Within MEAM (force field), CoAl2 (space group P-3m1) (remark: doubtful: it relaxed to a cell whose proportions differ from the given one's by over 8%) is found to have a Voigt–Reuss–Hill shear modulus of 58.73 GPa, an E_VRH of 152.0 GPa, a second-order elastic constant C11 of 227.7 GPa, a second-order elastic constant C12 of 115.3 GPa, a second-order elastic constant C13 of 87.81 GPa and a second-order elastic constant C33 of 130.2 GPa.
Within DFT-LDA, NbMnCoAl (space group F-43m) (-1% biaxial strain in the (001) plane) is found to have a strain energy per atom of 3.385 meV atom⁻¹ and a mean biaxial stress (tension positive) of -4.342 GPa.
cubic perovskite BaMoO3 was studied in PBE+U, where its computed bandgap energy equals 0.00 eV.
Measurements on Hf (P63/mmc) find a band gap of 0 eV (a metal, no gap). Within revPBE+SOC, hcp Hf is found to have a computed bandgap energy of 0.00 eV.
Within PW91, Mg6ZnSe7 (space group R-3m) is found to have an enthalpy of formation of -1.22 eV atom⁻¹.
Within GGA-PBEsol, LiSn2C4 (space group Amm2) is found to have an average DOS within approximately ±0.2 eV of the Fermi level of 0.276 states/eV per atom.
BaHfS2 (space group R3m) was studied in GGA-PBEsol, where its crystallographic density Dx equals 5.334 g/cm3, its average nearest-neighbour interatomic distance equals 2.547 Å, its unit cell dimension a equals 4.186 Å, its c equals 23.39 Å and its avg. 1NN shell distance (S site) equals 2.460 Å.
Within r2SCAN meta-GGA, Ta2NbSbO10 (space group Pmm2) is found to have an average volume per atom of 12.4 Å^3/atom.
Within PBE0, Al3P2As (space group Cc) is found to have a computed bandgap energy of 2.90 eV.
MnCoPdNi (space group Pmm2) (+3% biaxial strain in the (001) plane) was studied in GGA-PBEsol, where its average volume per atom equals 12.7 Å^3/atom.
Sn2GeSiO8 (space group I-4) was studied in GGA-PBEsol (remark: doubtful), where its mh* (harmonic average over directions) equals 8.650 m0.
Measurements on BeSO4 (α, I-4) find a formation enthalpy of -288.05 kcal/mol (298 K). BeSO4 (space group F-43m) was studied in GGA-PBE, where its enthalpy of formation equals -1.76 eV atom⁻¹.